Simulation summary

PbTh7O16 (Fm-3m), (110) surface; DFT (r2SCAN); surface energy σ 1.31 J/m²
ZnGe3Si4As2 (I-4m2, #119), temperature: 300, mass of: Si, mass: 72.6; Boltzmann equation in r2SCAN, with Si's mass set to 72.6; orientation-averaged phonon thermal conductivity at room temperature from the Boltzmann transport equation using r²SCAN and a modified mass for one element 31.41 W/(m K); largest eigenvalue of κ_lat (r2SCAN, phonon BTE, T = 300 K, one element's mass altered) 36.79 W/(m K); minimum over directions of the lattice thermal conductivity κl at room temperature from r2SCAN Boltzmann transport with mass substitution on one element 20.64 W/(m K); κL,max/κL,min at room temperature (r²SCAN, BTE, mass of one element modified) 1.78; r2SCAN BTE isotope-pure κph at room temperature, averaged over directions, with one element assigned a different mass 33.33 W/(m K); mean fractional linewidth ⟨Γ/ω⟩ at room temperature from the phonon BTE (r2SCAN, one element assigned a different mass) 0.43 %
Mn9As3Te4 (I-4m2), double counting: fixed, bands: r2scan, kelvin: 600; r2SCAN+DMFT at 600 K with a fixed double counting; sensitivity of the electrical resistivity to a factor-of-ten decrease in the assumed scattering rate 2 %; paramagnetic-state power factor at 600 K from dynamical mean-field theory 0.1 μW/(cm K²); electronic contribution to the thermal conductivity of the paramagnetic phase at 600 K (DMFT) 1.4 W/(m K)
hafnium(IV) silicate (I41/amd, #141); r2SCAN, at 300 K with vibrations; mean atomic volume at room temperature (r²SCAN, lattice vibrations included) 10.85 Å^3/atom; vs experiment: volume = 10.73 Å³/atom (diffraction)
NaHoSe2 (R-3m, #166); r2SCAN+rVV10 (remark: 4f moments left out); magnetic moment 0.00 μ_B/atom
Ga2Al5 (C2/m, #12); DFT (r2SCAN); computed VBM–CBM gap 0.00 eV
CsCl-type PdIn(110); DFT (r2SCAN); surface energy σ 0.88 J/m²
MoBSe3(0001) (P-3m1, #164); r2SCAN+rVV10; surface energy σ 0.17 J/m²
Pt5AlI2(001) (I4/mmm, #139); r2SCAN+D4; surface energy σ 0.20 J/m²
CaFeScO4(001) (P21/m, #11); r2SCAN+U; IP 4.82 eV
V2SiAs (P-6m2, #187); DFT (r2SCAN); shear modulus G 72 GPa; modulus of elasticity 178 GPa
BaIr2B2 (I4/mmm, #139); Meep, on r2SCAN; contrast of the reticle's dense line/space pattern 98.4 %; mask-induced best-focus difference between two pitches 5.6 nm
Cu4Mn13Al11Te32 (P-4); r2SCAN+rVV10; formation enthalpy -0.48 eV atom⁻¹
SrRh2Si2 (I4/mmm); DFT (r2SCAN); mean atomic volume 18.0 Å^3/atom
nickel rhodite (Imma, #74); r2SCAN+U; largest atom-resolved magnetic moment 1.63 Bohr magnetons; magnetization 0.00 T; energy gain of the FM state over the most stable alternative spin configuration -5 meV per magnetic atom
ScTiO2(BO3) (Cc, #9); hybrid DFT (HSE06); magnetic moment 0.00 μ_B/atom
distrontium germanide(110) (Fm-3m, #225); DFT (r2SCAN); surface energy σ 0.59 J/m²
zirconium(III) nitride (P63/mmc, #194); DFT (r2SCAN); shear modulus G 175 GPa; modulus of elasticity 427 GPa; vs experiment: ZrN (Fm-3m): shear modulus = 160 GPa; ZrN (fcc, Fm-3m): Young's modulus = 510 GPa
Lu3Cu6ScIn2O12 (C2/m, #12); r2SCAN+U; mean atomic volume 14.0 Å^3/atom
Li2LuCu2Te4 (P-3m1, #164); optB86b-vdW; density 6.43 g/cm³; energy above the convex hull of competing phases 28 meV per atom; density of states at the Fermi level 0.37 per eV per atom
Na7Sr8Mg9 (P-3m1, #164); DFT (r2SCAN); bulk modulus 15 GPa
trilithium phosphide (Fm-3m, #225), temperature: 1000; PET-MAD corrected by r2SCAN+rVV10, by classical dynamics at 300 K; linear expansion coefficient α at room temperature from MD with a DFT-corrected force field 39.7 ppm/°C
CaPtO3 (Cmcm, #63); DFT (r2SCAN); density 8.23 g/cm³; energy above the convex hull of competing phases -16 meV per atom; E_coh 5.05 eV atom⁻¹
B2OS2 (P-3m1), temperature: 300; r2SCAN+rVV10; four-phonon scattering rate of heat-carrying phonons normalized to their total rate at room temperature (Boltzmann equation, r2SCAN functional) 8.0 %; mean free path above which phonons carry half of the heat at room temperature (Boltzmann transport, r²SCAN) 154.6 nm
Fe2CoPt (P4/mmm, #123); DFT (r2SCAN); density 11.96 g/cm³; energy above the convex hull of competing phases 62 meV per atom; E_coh 5.15 eV atom⁻¹; density of states at the Fermi level 0.46 per eV per atom
Be2Ge5N8 (C2/m); DFT (r2SCAN); formation enthalpy -0.42 eV atom⁻¹
LiTaOF4 (P4/n, #85); r2SCANh; computed VBM–CBM gap 6.30 eV
Cu6SnTa6SiO22 (R-3, #148), temperature: 300; Boltzmann equation in the hybrid HSE06; mean phonon thermal conductivity at room temperature from Boltzmann transport with the HSE06 hybrid functional 1.73 W/(m K); HSE06-BTE phonon thermal conductivity at room temperature, minimised over all directions 1.51 W/(m K); max-to-min anisotropy ratio of the phonon thermal conductivity at room temperature from HSE06 BTE calculations 1.44; mean relative phonon linewidth at room temperature (HSE06) 5.3 %; relative coherence contribution to the lattice thermal conductivity at room temperature (HSE06) 37 %
Na3(CN2)(N3) (Pm-3m, #221); r2SCAN, of the electrons alone, at long wavelengths; double refraction 0.000; n 1.585
Ta4MoReN4 (Cmmm); DFT (r2SCAN); mean atomic volume 11.6 Å^3/atom
InAl3As4 (P-43m, #215); Boltzmann equation in the hybrid HSE06; relative coherence contribution to the lattice thermal conductivity at room temperature (BTE, HSE06) 1.00 %; max-to-min anisotropy ratio of the phonon thermal conductivity at room temperature from HSE06 BTE calculations 1.00; HSE06-BTE phonon thermal conductivity at room temperature, minimised over all directions 31.31 W/(m K); mean relative phonon linewidth at room temperature (BTE, HSE06) 0.40 %; mean phonon thermal conductivity at room temperature from Boltzmann transport with the HSE06 hybrid functional 31.31 W/(m K); average lattice thermal conductivity at room temperature for a grain size of 20 nm (HSE06) 4.9 W/(m K)
Zr3Ti2NbO (Fd-3m, #227); DFT (r2SCAN); magnetic moment 0.05 μ_B/atom